Simulation summary

crystal, symmetry, case, functional, result, measured
orthorhombic BiCu₂Hg, Pmmn, -, DFT-r2SCAN, frequency of the lowest Γ-point optical mode (negative values denote imaginary frequencies) 33.63 cm-1, -
tetragonal Ga₄InN₅, I-4, -, DFT-r2SCAN, frequency of the lowest Γ-point optical mode (negative values denote imaginary frequencies) 160.5 cm-1; average κL at room temperature 80.50 W/m·K; lattice thermal conductivity perpendicular to the c axis at room temperature 81.10 W/m·K; c-axis phonon thermal conductivity κph at room temperature 79.31 W/m·K; direction-averaged lattice contribution to the thermal conductivity at room temperature with every element isotopically pure 89.80 W/m·K, "Ga4InN5 (alloy, P63mc): thermal conductivity 4.7 W/(m K) (film, doped, 125 nm, along c, 295 K, time-domain thermoreflectance)"
tetragonal GaInLi₂O₄, I-4, at p = 12 GPa, DFT-r2SCAN, frequency of the lowest Γ-point optical mode (negative values denote imaginary frequencies) 141.9 cm-1, -
tetragonal GaNi₂Sc₃, P4/mmm, -, DFT-HSE06, frequency of the lowest Γ-point optical mode (negative values denote imaginary frequencies) 96.20 cm-1, -